We ran DFT-PBEsol on tetragonal SrTiO$_{3}$ (I4/mcm) and found that its volume is 11.8 Å³ per atom. As measured, it has a volume of 11.84 Å³/atom (diffraction).
When Ti substituting for V in VCoNiSi3 (R3m) (1 in 4) is calculated with DFT-PBEsol, the substitution energy is -0.66 eV.
When a sheet of VNbAs2Br2 (Cm) (1 layer) is calculated with DFT-PBE, the calculated band gap is 0.00 eV.
We ran PET-MAD-S 1.6 (machine-learned potential) on the ordered Cd$_{0.5}$Hg$_{0.5}$S$_{0.5}$Te$_{0.5}$ (11-20) surface (P3m1) (8.7 Å film) and found that its surface energy is 0.15 J/m².
When the GaAlNP (11-20) surface (P3m1) (8.6 Å film) is calculated with RPBE (remark: doubtful: it includes the strain energy of another functional's geometry), the surface energy is 0.05 J/m².
We ran BLYP+D3 on the wurtzite SiC (11-20) surface (9.2 Å film, hydrogen-capped) and found that its ionization potential is 4.96 eV.
We ran DFT-PBE on HgPb$_{2}$SnS$_{4}$ (P2/m) and found that its formation energy is -0.36 eV per atom.
We ran PBE+D3(BJ) on a two-dimensional crystal of 2H-SnS$_{2}$ (2 layers) and found that its mean distance to the nearest neighbour is 2.584 Å, its height between the outermost atoms is 8.790 Å and its mean spacing of the layers is 5.824 Å.
We ran DFT-PBEsol on $\mathrm{V_{O}}^{0}$ (site 2 of 2) in ordered Cs$_{0.5}$Rb$_{0.5}$Os$_{2}$O$_{6}$ (I-4m2) (36-atom cell, from the pure elements) (remark: doubtful) and found that its formation energy is 3.05 eV.
We ran DFT (LDA) on $\mathrm{Cl_{Se}}$ (site 1 of 4) in TiMoS$_{2}$Se$_{2}$ (P3m1) (1 in 12) (remark: doubtful) and found that its density of states within about 0.4 eV of the Fermi level is 0.365 states/eV per atom.
We ran DFT-PBE on a neutral Cd vacancy (site 2 of 8) in Cd2SSe (Pm) (32-atom cell) (remark: doubtful: the moment doesn't fit the electron count, so bands are partly filled on this k-mesh) and found that its calculated widest gap near the Fermi level is 0.849 eV and its calculated gap between filled and empty levels is 0.000 eV.
When a two-dimensional crystal of Sb$_{2}$Te$_{3}$ (under -2% of biaxial strain in its plane) is calculated with DFT-PBE, the electron affinity is 4.04 eV.